Computed values

r2SCAN predicts that WCl<sub>3</sub> [R-3c] (remark: doubtful: a missing or small moment may come from starting with too little spin, or none; without LO-TO splitting) has a highest optical phonon frequency at Γ of 374 cm⁻¹.
PBEsol gives Ba<sub>2</sub>LaNbO<sub>6</sub> [R-3] (remark: without LO-TO splitting) a highest optical phonon frequency at Γ of 754 cm⁻¹.
PBEsol predicts that CaHOI [P6<sub>3</sub>mc] (at 1.5 GPa) (remark: without LO-TO splitting) has a highest optical phonon frequency at Γ of 3521 cm⁻¹.
HSE06 gives NiPt [R-3m] (remark: without LO-TO splitting) a highest optical phonon frequency at Γ of 226 cm⁻¹.
PET-OMAD-S+D3(BJ) (machine-learned potential) gives ordered Hg<sub>0.25</sub>Cd<sub>0.75</sub>Se<sub>0.25</sub>Te<sub>0.75</sub> [P3m1] (remark: without LO-TO splitting) a highest optical phonon frequency at Γ of 189 cm⁻¹.
PBEsol gives ordered Mg<sub>0.75</sub>Hg<sub>0.25</sub>O [P4/mmm] (remark: without LO-TO splitting) a highest optical phonon frequency at Γ of 573 cm⁻¹.
PBEsol predicts that Cd<sub>4</sub>SnSe<sub>5</sub> [I4/mmm] (remark: without LO-TO splitting) has a highest optical phonon frequency at Γ of 165 cm⁻¹.
r2SCAN predicts that In4PSb3 [P3m1] (remark: without LO-TO splitting) has a highest optical phonon frequency at Γ of 297 cm⁻¹.
r2SCAN gives WP2 [Cmc21] (+1% biaxial strain in the (001) plane) (remark: without LO-TO splitting) a highest optical phonon frequency at Γ of 539 cm⁻¹. Experiment gives unstrained WP2 (Cmc21) a highest zone-centre phonon of 550 cm⁻¹ (single crystal, Raman scattering).
PBEsol gives CsGaTe<sub>2</sub> [C2/c] (cell parameters taken from CsGaSe<sub>2</sub>) (remark: without LO-TO splitting) a highest optical phonon frequency at Γ of 241 cm⁻¹.
r2SCAN predicts that CsKAuP [P2<sub>1</sub>/m] (at 4 GPa) (remark: without LO-TO splitting) has a highest optical phonon frequency at Γ of 338 cm⁻¹.
PET-MAD-S 1.6+D3(BJ) (machine-learned potential) gives C<sub>4</sub>F<sub>12</sub>P<sub>2</sub> [P-1] (at 0.5 GPa) (remark: without LO-TO splitting) a highest optical phonon frequency at Γ of 1173 cm⁻¹.
HSE06 gives ordered Mg<sub>0.25</sub>Zn<sub>0.75</sub>Se<sub>0.75</sub>Te<sub>0.25</sub> [P3m1] (+1% biaxial strain parallel to (11-20), zero out-of-plane strain) (remark: without LO-TO splitting) a highest optical phonon frequency at Γ of 295 cm⁻¹.
rVV10 gives CdI2-type SnSe<sub>2</sub> (under uniaxial strain of +3% in the [11-20] direction) (remark: without LO-TO splitting) a highest optical phonon frequency at Γ of 214 cm⁻¹.
PBEsol predicts that LiLaNCl [R3m] (remark: without LO-TO splitting) has a highest optical phonon frequency at Γ of 594 cm⁻¹.
r2SCAN predicts that TiMoPd [P4/nmm] (remark: without LO-TO splitting) has a highest optical phonon frequency at Γ of 289 cm⁻¹.